Simulation summary

When CeMn2O6 in P-31m (pH: 14, window: potential) is calculated with a Pourbaix diagram (r²SCAN+U, with tabulated energies of ions and oxides), the proportion of atoms other than O and H forming aqueous or gaseous species at 1.15 V and pH 14 is 0.0 % and the Pilling–Bedworth ratio for the O-containing solids formed at pH 14 and 1.15 V is 0.0.